Calculated properties

| Compound | Space group | System | Functional | Remark | Result | experimental value |
|---|---|---|---|---|---|---|
| cubic cadmium telluride | - | +1.6% uniaxial strain along [001] | PBE | without LO-TO splitting | highest optical phonon frequency at Γ 131 cm⁻¹ | unstrained CdTe (F-43m): highest zone-centre phonon 141 cm⁻¹ (Raman scattering) |
| Ba2SrTi3O9 | Cmmm | -1.5% uniaxial strain along [001] | rigid-ion Morse (force field) | - | strain energy Es 1.318 meV atom⁻¹; axial stress under uniaxial loading (tensile positive) -2.271 GPa | - |
| As4Si3 | No. 215 | on the lattice of Ge3As4 | r2SCAN+SOC | - | VRH shear modulus G 38.69 GPa; Hill-averaged Young's modulus 91.17 GPa; elastic constant C11 86.69 GPa; elastic constant C12 27.44 GPa; elastic constant C44 46.27 GPa | - |
| InAlO3 | Pm-3m | - | LDA | - | Poisson's ratio (Voigt–Reuss–Hill average) 0.302; longitudinal sound speed in the polycrystalline material 7.150 km s⁻¹; aggregate shear-wave velocity VS 3.805 km s⁻¹; Debye temperature from elastic constants 594.9 K | - |
| ordered CdSe0.5Te0.5 | No. 115 | +1% biaxial strain in the (001) plane | PET-MAD-S 1.6 (machine-learned potential) | - | strain energy Es 0.687 meV atom⁻¹; average of the two in-plane principal stresses (tension taken as positive) 0.317 GPa | - |
| CuSnO2 | I4mm | - | LDA | doubtful | maximum site-projected spin moment 0.000 Bohr magnetons | - |
| tantalum diarsenide (TaAs2) | No. 12 | - | PBE | - | volume 18 Å^3/atom | - |
| Al2InN4Sc | No. 156 | -3% biaxial strain in the (10-10) plane | r2SCAN | - | strain energy Es 21.58 meV atom⁻¹; average of the two in-plane principal stresses (tension taken as positive) -9.165 GPa | - |